Calculated properties

orthorhombic Si2 Ta1 Ti1 [Cmmm]
functional: PET-MAD-S 1.6 (machine-learned potential)
average volume per atom: 15.2 Å3/atom

monoclinic Bi1 Fe2 Li3 O6 [C2/m]
functional: DFT-r2SCAN
max. atomic spin moment ms: 4.060 μ_B

monoclinic Co3 Fe1 [C2/m]
functional: MEAM (force field)
average volume per atom: 11.3 Å3/atom

tetragonal Ge5 S3 Te2 [I4/mmm]
functional: DFT (LDA)
average volume per atom: 21.5 Å3/atom

trigonal Al1 Ba1 H1 Si1 [P3m1], (0001) biaxial strain, ε = -2.4%
functional: DFT-PBE
average volume per atom: 20.6 Å3/atom

tetragonal Ag1 Ta2 [I4/mcm]
functional: EAM (force field)
C44: 65.79 GPa
Poisson's ratio (Hill): 0.377

orthorhombic Co1 Li1 Nb1 Zr1 [Pmm2]
functional: SevenNet-l3i5 (machine-learned potential)
remark: doubtful: it relaxed to a cell whose proportions differ from the given one's by over 8%; without LO-TO splitting
highest phonon wavenumber at q = 0 (without LO–TO splitting): 531 1/cm

CsCl-type KBr, external pressure of 2 GPa
functional: HSE06@PBE
theoretical minimum direct energy gap: 5.933 eV
observed: KBr (Fm-3m) at ambient pressure: band gap 7.4 eV

rhombohedral Cl12 Cs4 Ge1 Ti1 [R-3m], external pressure of 2 GPa
functional: DFT-PBE
relative change in volume ΔV/V0: -13.78 %

ZrNBr [Pmmn], -0.8% biaxial strain in the (001) plane
functional: r2SCAN+D3(BJ)
longest Zr bond length in the first coordination shell: 2.143 angstrom
out-of-plane strain ε⊥ for the (001) orientation: 0.687 %

rhombohedral Al2 Se3 [R3], (0001) biaxial strain, ε = +0.75%
functional: PBE0@PBE
theoretical band gap: 2.60 eV
observed: unstrained Al2 Se3 (defect wurtzite, P63mc): band gap 3.1 eV (300 K)

Hf2TiNbN4 [Pmn21], +2% biaxial strain in the (001) plane, other dimensions held
functional: rSCAN
density of states within about 0.4 eV of the Fermi energy: 0.361 states/eV per atom
strain-induced change in total energy: 17.97 meV per atom
mean biaxial stress (tension positive): 13.24 GPa

shandite-type Co3Sn2S2, (0001) biaxial strain, ε = +1%
functional: DFT-PBEsol
net magnetization: 0.14 μB/atom
observed: unstrained Co3Sn2S2 (R-3m): saturation moment per atom 0.1314 μB (single crystal, magnetisation)

Pb2Ge2SSe7 [Cm]
functional: rev-vdW-DF2
theoretical band gap: 0.00 eV

Pt2 S4 Se1 Te3 Zr2, two-dimensional structure
functional: DFT-PBEsol
mean distance to the closest neighbouring atom: 2.508 angstrom
vertical distance between the top and bottom atoms: 3.840 angstrom
a-axis length: 7.228 angstrom
unit-cell parameter b: 12.18 angstrom
average of the 6 shortest interatomic distances from the Zr site: 2.727 angstrom

trigonal SbI3
functional: HSE06@PBE
theoretical band gap: 2.58 eV
observed: band gap 2.3 eV

B2 TaRu [Pm-3m]
functional: SCAN
remark: without LO-TO splitting
highest phonon wavenumber at q = 0 (without LO–TO splitting): 130 1/cm

N1 Ti1, uniaxially strained by +2% along [001], zero transverse strain
functional: PBE+D3(BJ)-ATM
remark: without LO-TO splitting
highest phonon wavenumber at q = 0 (without LO–TO splitting): 528 1/cm

Al3PAsSb [Cm]
functional: r2SCAN+D3(BJ)
theoretical minimum direct energy gap: 1.181 eV

SnSiO4 [Pmn21], -1% biaxial strain in the (001) plane
functional: vdW-DF-C09
reciprocal of the direction-averaged inverse hole effective mass: 1.678 m₀
strain-induced change in total energy: 2.412 meV per atom
mean biaxial stress (tension positive): -3.680 GPa

cubic Ni1 S1 [Fm-3m]
functional: DFT-PBE
average volume per atom: 13.3 Å3/atom
observed: Ni1 S1 (R3m): volume 13.96 Å³/atom (diffraction)

rhombohedral Pb1 Sn1 [R-3m]
functional: MACE-MPA-0 (machine-learned potential)
average volume per atom: 29.9 Å3/atom

AlBN2 [P3m1]
functional: DFT-PBE
a-axis length: 2.860 angstrom
c-axis lattice parameter: 9.391 angstrom
volumetric mass density: 3.285 g/cm3
mean distance to the closest neighbouring atom: 1.665 angstrom
shortest N–X distance (X in the first shell): 1.523 angstrom
longest N bond length in the first coordination shell: 1.901 angstrom

tetragonal Te1 Tl1 [I4/mcm]
functional: DFT-r2SCAN
remark: doubtful
density of states within about 0.4 eV of the Fermi energy: 0.224 states/eV per atom

Se1 Te1 W1, two-dimensional structure, uniaxial strain εxx = +2.25%, x ∥ shortest lattice vector
functional: DFT-PBEsol
mean distance to the closest neighbouring atom: 2.589 angstrom
vertical distance between the top and bottom atoms: 3.466 angstrom
shortest Se–X distance (X in the first shell): 2.534 angstrom
longest Se bond length in the first coordination shell: 2.550 angstrom
transverse in-plane strain ε_trans: -0.383 %

tetragonal O3 W1 [P-421m], [110] axis strained uniaxially by +1%
functional: HSE06@PBE
theoretical band gap: 3.00 eV
observed: unstrained O3 W1 (phase not stated): band gap 2.8 eV (indirect, approximate)

orthorhombic Hf1 O4 Sn1 [Cmmm], (001) biaxial strain, ε = +1%
functional: DFT-PBEsol
strain-induced change in total energy: 2.490 meV per atom
mean biaxial stress (tension positive): 3.153 GPa

orthorhombic B2 Cr1 Fe1 [Pmc21]
functional: DFT-r2SCAN
net magnetization: 0.95 μB/atom

hexagonal Mg4 Na1 O7 V1 [P63mc]
functional: PBE+U
E_form: -2.59 eV atom⁻¹

Ca1 Cd1 Cl4, two-dimensional structure, uniaxial ΔL/L0 = +1.5% along the in-plane direction orthogonal to a shortest lattice vector
functional: RPBE
conduction band minimum below the vacuum level: 4.06 eV

B2 FeAl, (001) biaxial strain, ε = +2%
functional: DFT-PBE
volumetric mass density: 5.643 g/cm3
mean distance to the closest neighbouring atom: 2.512 angstrom
shortest Fe–X distance (X in the first shell): 2.512 angstrom
longest Fe bond length in the first coordination shell: 2.512 angstrom
out-of-plane strain ε⊥ for the (001) orientation: -2.207 %
observed: unstrained FeAl (Pm-3m): density 5.56 g/cm³

cubic As3 Ga4 P1 [P-43m]
functional: MACE-MPA-0 (machine-learned potential)
average volume per atom: 22.9 Å3/atom